Crystal & Space group & Case & Theory & Remark & Result & measured \\
\hline
orthorhombic GaTi$_2$ & #63 & +3% [001]/[100] shear strain & PBEsol & doubtful: the average over energy may be far from the value at the Fermi level itself, and can even change the other way & DOS within ~0.2 eV of E$_F$ 0.997 states/eV per atom & - \\
monoclinic Mn$_2$FeS$_4$ & #12 & - & PBEsol & - & DOS within ~0.2 eV of E$_F$ 0.610 states/eV per atom; spin polarization near the Fermi level 14.87 %; G$_{VRH}$ 100.3 GPa; E$_{Hill}$ 242.4 GPa; largest local magnetic moment (spin contribution) 0.928 Bohr magnetons; Poisson's ratio (Voigt–Reuss–Hill average) 0.209 & - \\
rhombohedral AlGa$_3$BSb$_5$ & #160 & +3% (0001) biaxial strain & r²SCAN+SOC & - & DOS within ~0.2 eV of E$_F$ 0.033 states/eV per atom; strain-induced change in total energy 18.19 meV atom⁻¹; mean in-plane stress (negative in compression) 3.435 GPa & - \\
rhombohedral CuAlS$_2$ & #166 & constrained to the ScCuS$_2$ lattice & B1WC & - & calculated energy band gap 2.75 eV & unstrained CuAlS2 (I-42d): band gap 3.5 eV (optical absorption and thermoreflectance) \\